CsSnSb in R3m
functional: mBEEF
hole eff. mass (directional harmonic avg.): 0.306 m_e

BaCuAgVS$_{4}$ in C2
functional: hybrid DFT (HSE06)
net magnetic moment μ: 0.12 Bohr magnetons per atom

ordered In$_{0.5}$Al$_{0.5}$Sb in P3m1, +1.5% biaxial strain in the (11-20) plane
functional: DFT (LDA)
calculated band gap E$_{g}$: 0.00 eV

Ru$_{2}$Ni in I4/mmm
functional: MACE-MPA-0 (machine-learned potential)
bulk modulus K: 251 GPa

NbW$_{3}$ in Immm, at 2 GPa
functional: hybrid DFT (HSE06)
calculated band gap E$_{g}$: 0.00 eV

K$_{2}$CaCdBi$_{2}$ in P$\bar{4}$m2
functional: DFT (r2SCAN)
calculated band gap E$_{g}$: 0.53 eV

LaInS$_{2}$ in P6$_{3}$/mmc
functional: rev-vdW-DF2
remark: doubtful: it includes the strain energy of another functional's geometry
E$_{form}$: -1.58 eV atom⁻¹

Mg6ZnS2Se5 in R3m
functional: DFT (PBEsol)
minimum optical phonon frequency ω$_{min}$ at the Γ point (imaginary modes negative): 25.35 1/cm

Nb$_{2}$RuZn in P4/mmm
functional: hybrid DFT (HSE06)
V/N: 15.9 Å³ per atom

W$_{2}$RhAl in I4/mmm
functional: hybrid DFT (HSE06)
E$_{form}$: -0.23 eV atom⁻¹

YLuO$_{3}$ in R32, on the lattice of YScO3
functional: DFT (r2SCAN)
average nearest-neighbor distance ⟨d$_{NN}$⟩: 2.152 angstrom
average Lu-site bond length (6 nearest neighbors): 2.194 angstrom

CsNaCdO$_{2}$ in C2/m
functional: DFT (r2SCAN)
E$_{form}$: -1.30 eV atom⁻¹

LaAuO2 in R-3m, at 8 GPa
functional: hybrid DFT (HSE06)
calculated lowest direct bandgap: 3.698 eV

ScBiO$_{4}$ in Cmmm
functional: PET-OMAD-S (machine-learned potential)
V/N: 12.9 Å³ per atom

Mg$_{2}$ZnHgS$_{4}$ in P$\bar{4}$2m
functional: hybrid DFT (HSE06)
remark: without LO-TO splitting
ω$_{max}$(Γ): 348 1/cm

Lu2NiZn in Fm-3m
functional: SOGGA
minimum optical phonon frequency ω$_{min}$ at the Γ point (imaginary modes negative): 84.15 1/cm

Fe$_{5}$Co in Cmmm
functional: rev-vdW-DF2
remark: doubtful: it includes the strain energy of another functional's geometry
E$_{form}$: 0.00 eV atom⁻¹

wurtzite aluminum arsenide, at 2 GPa
functional: DFT (r2SCAN)
a: 3.971 angstrom
c lattice constant: 6.534 angstrom
ρ$_{calc}$: 3.793 g/cm^3
average nearest-neighbor distance ⟨d$_{NN}$⟩: 2.436 angstrom
shortest As–neighbor distance in the first coordination shell: 2.436 angstrom
distance from arsenic to the furthest atom in its first coordination sphere: 2.445 angstrom
experiment: AlAs (cubic, F-43m) at ambient pressure: density = 3.76 g/cm³ (300 K)

1T-SnSe2 in P-3m1, +1% uniaxial strain along [0001]
functional: rev-vdW-DF2
strain energy per atom: 0.156 meV/atom
axial stress under uniaxial loading (tensile positive): 0.229 GPa

HfZrTiMnAl$_{3}$ in P3m1
functional: DFT (PBEsol)
net magnetic moment μ: 0.18 Bohr magnetons per atom

Mg$_{2}$CdSe$_{2}$Te in Cmc2$_{1}$, -3% uniaxial strain along [100], other dimensions held
functional: DFT (r2SCAN)
remark: without LO-TO splitting
ω$_{max}$(Γ): 302 1/cm

CaMnBrCl$_{5}$ in P1
functional: hybrid DFT (HSE06)
remark: doubtful: it includes the strain energy of another functional's geometry
E$_{mix}$ (ref. CaMnCl$_{6}$ and CaMnBr$_{6}$, both C2): -1.531 meV/atom

PdNiP in P-62m
functional: DFT (PBEsol)
minimum optical phonon frequency ω$_{min}$ at the Γ point (imaginary modes negative): 93.60 1/cm

Ca$_{4}$Ag in I4/m
functional: DFT (PBEsol)
E$_{form}$: -0.11 eV atom⁻¹

Hf$_{2}$MoIn in P4/mmm, at 6 GPa
functional: SCAN
V/N: 18.8 Å³ per atom

InBr3 in C2/m
functional: MACE-MPA-0+D3(BJ) (machine-learned potential)
V/N: 31.4 Å³ per atom
experiment: volume = 30.33 Å³/atom (diffraction)

aluminum monotelluride in R3m, at 1.5 GPa
functional: HSE06+D3(BJ)
calculated band gap E$_{g}$: 1.21 eV

LiNbO3-type zinc metastannate, +4.5% uniaxial strain along [1-100]
functional: hybrid DFT (HSE06)
calculated band gap E$_{g}$: 2.91 eV
experiment: unstrained ZnSnO3 (R3c): band gap = 3.4 eV

Cd$_{3}$HgS$_{2}$Se$_{2}$ in R3m
functional: DFT (PBEsol)
V/N: 26.5 Å³ per atom

B2 CoGa, +4.5% shear strain between [001] and [110]
functional: AM05
near-Fermi-level density of states (DOS, window half-width ≈ 0.2 eV): 0.696 states/eV per atom
Fermi-surface average of v$_{F}$: 2.691 10⁵ m/s
strain energy per atom: 9.528 meV/atom
tangential stress: 5.932 GPa

AlB$_{3}$N$_{4}$ in P$\bar{4}$3m, +1.5% uniaxial strain along [111]
functional: PET-OMAD-S (machine-learned potential)
strain energy per atom: 2.945 meV/atom
axial stress under uniaxial loading (tensile positive): 9.029 GPa

ZrNbSe4 in I-4m2, -1% uniaxial strain along [001]
functional: DFT (PBEsol)
phonon-limited in-plane resistivity ρ$_{ab}$ at room temperature: 116.9 μΩ-cm
phonon resistivity ρ$_{ph}$ parallel to c at room temperature: 195.4 μΩ-cm
electron-phonon coupling constant λ: 0.907
electron MFP at room temperature: 2.067 nm